First-principles data

B2 AlPt [Pm-3m] | HSE06 | volume 14.4 Å3/atom
tetragonal SnPb3SeTe3 [P4/mmm] | GAM | volume 36.6 Å3/atom
Mg3Zn2S5 [R-3m] | r²SCAN | volume 17.1 Å3/atom
W3Si4 [I4/mmm] | WC | volume 13.8 Å3/atom
monoclinic NbTaHf4C6 [C2/m] | PBEsol | volume 11.8 Å3/atom
tetragonal Ga4NAs2Sb [I-42m], under 1 GPa pressure | LDA | volume 19.8 Å3/atom
orthorhombic MgPd2Pt2 [Immm] | r²SCAN | volume 15.2 Å3/atom
rhombohedral AlGa3PAs3 [R3m], (11-20)-plane biaxial strain: -1.2% | PBEsol | volume 21.7 Å3/atom
trigonal Pt4SnS3Se7 [P3m1] | vdW-DF3-opt2 | volume 20.7 Å3/atom
Sn4GeSi3 [Pmm2] | r2SCAN+SOC | volume 27.5 Å3/atom
Bi4O7 [P-1], +1% biaxial strain in the (001) plane | r²SCAN | volume 15.8 Å3/atom [experimental value: unstrained Bi4O7 (P-1): volume 15.47 Å³/atom (diffraction)]
Al5P4Sb [I-4], -4.5% biaxial strain in the (001) plane | PET-OMAD-S (machine-learned potential) | volume 20.9 Å3/atom
triclinic Sr2Se3S3 [P1] | PET-MAD-S 1.6 (machine-learned potential) | volume 26.8 Å3/atom
TaMnCoAl [F-43m], at 4.5 GPa | r²SCAN | volume 12.6 Å3/atom
tetragonal SnAlAuS4 [I-4] | r²SCAN | volume 23.6 Å3/atom
tetragonal BCl [P42/nmc], under 2 GPa pressure | rVV10 | volume 18.6 Å3/atom [experimental value: BCl (P42/nmc) at ambient pressure: volume 22.29 Å³/atom (diffraction)]
hexagonal TlYSe2 [P63/mmc], (0001)-plane biaxial strain: +2% | PET-OMat-S (machine-learned potential) | volume 30.3 Å3/atom
monoclinic SnY [P21/m] | r2SCAN+D3(BJ) | volume 27.1 Å3/atom
InGeS3 [C2/m], -3% biaxial strain in the (001) plane | r2SCAN+D3(BJ) | volume 22.2 Å3/atom
cubic Hf3N4 [I-43d], -3% uniaxial strain along [110] | PET-OMAD-S (machine-learned potential) | volume 10.3 Å3/atom [experimental value: unstrained Hf3N4 (I-43d): volume 10.75 Å³/atom (diffraction)]
SrN2 [I4/mmm] | HSE06 | volume 15.2 Å3/atom
orthorhombic MgV5 [Cmmm] | PBEsol | volume 13.9 Å3/atom
tetragonal GaIn2Sb3 [I-4m2] | LDA | volume 31.4 Å3/atom
monoclinic FeGa2Zr6N3 [C2/m] | HSEsol | volume 15.6 Å3/atom